DFT results

Formula	Functional	Atomic volume [Å^3/atom]	experimental value
monoclinic ZnWO4	r2SCAN meta-GGA	11	volume = 11.07 Å³/atom (293 K, diffraction)